rhombohedral Bi2Se3 [R-3m, No. 166], 2D sheet, 3 layers | r2SCAN+D3(BJ) | cleavage energy 0.32 J/m²
WMoS4 [Pmma, No. 51] | DFT-LDA (remark: doubtful: it includes the strain energy of another functional's geometry) | ΔEf -1.07 eV per atom
HfZrS4 [P-3m1, No. 164], point defect As_S (next to 3 Hf), under +1.5% of biaxial strain in the (0001) plane, 1 in 16 | GGA-PBE (remark: doubtful) | M_tot per cell 0.302 μB | largest atomic spin magnetic moment 0.162 μB
NiZnSe2 [R-3m], (11-20) surface, 3.6 Å film | DFT-LDA (remark: doubtful: it includes the strain energy of another functional's geometry) | surface energy 0.68 J/m²
CaAg [Cmcm, No. 63], (001) surface, 4.7 Å film | GGA-PBE | vacuum work function 3.19 eV
LuAu2In [Fm-3m] | GGA-PBE | cell volume per atom 20.8 A^3/atom [lab value: volume 19.84 Å³/atom (diffraction)]
trigonal Se [P3121, No. 152], neutral point defect V_Se, 27-atom cell | PBE+D3(BJ) | calculated largest eigenvalue gap in the neighborhood of the Fermi level 0.397 eV | calculated energy gap between occupied and unoccupied states 0.314 eV [lab value: undoped Se (P3121): band gap 1.74 eV]
L12 TiCo3 [Pm-3m], (111) surface, 10.2 Å film | r²SCAN (remark: doubtful: it includes the strain energy of another functional's geometry) | surface energy 2.44 J/m²
bulk Janus 3R-MoSSe | MS2 | calculated minimum direct band gap 1.632 eV
SnSSe [Cm, No. 8], 2D sheet, 1 layer | PBE+D3(BJ) (remark: doubtful) | ionization potential (IP) 6.07 eV
Hf3SSe5 [R3, No. 146] | rSCAN (remark: doubtful: it includes the strain energy of another functional's geometry) | ΔEf -1.60 eV per atom
Mg3ZnSn2O8 [R-3m] | mBJ | calculated largest eigenvalue gap in the neighborhood of the Fermi level 2.781 eV | calculated energy gap between occupied and unoccupied states 2.781 eV